First-principles data

Q: What does r²SCAN give for a neutral Ti vacancy in TiSi [Cmmm] (simulation box of 32 atoms)?
A: The average DOS within approximately ±0.4 eV of the Fermi level is 0.587 states/eV per atom.

Q: What does r²SCAN give for HfZrTi<sub>2</sub>N<sub>4</sub> [I-4m2]?
A: The average DOS within approximately ±0.4 eV of the Fermi level is 0.406 states/eV per atom.

Q: What does r²SCAN+rVV10 give for CdI2-type FeI<sub>2</sub>?
A: The average DOS within approximately ±0.4 eV of the Fermi level is 0.741 states/eV per atom and the highest spin moment of any atom is 3.496 μ_B.
Measurements on it find an ordered moment of 3.7 μB (for Fe).

Q: What does r²SCAN+SOC give for a neutral Mo vacancy in TiMo2Si6 [C222] (36-atom cell)?
A: The average DOS within approximately ±0.4 eV of the Fermi level is 0.348 states/eV per atom.

Q: What does PBE give for ZnSiSb<sub>2</sub> [R3m]?
A: The average DOS within approximately ±0.4 eV of the Fermi level is 0.245 states/eV per atom.

Task: estimate the LDA result for a Se atom occupying a S lattice site in pyrite-type NiS<sub>2</sub> (substituted fraction x = 1/16).
Answer: average DOS within approximately ±0.4 eV of the Fermi level 0.701 states/eV per atom

Q: What does PBE give for N substituting for C (3-fold site) in NbSiC2 [R3m] (1 in 14)?
A: The average DOS within approximately ±0.4 eV of the Fermi level is 0.436 states/eV per atom.

Q: What does r²SCAN give for a neutral Ge vacancy (site 5 of 9) in SnGe<sub>9</sub> [Cm] (simulation box of 30 atoms)?
A: The average DOS within approximately ±0.4 eV of the Fermi level is 0.195 states/eV per atom.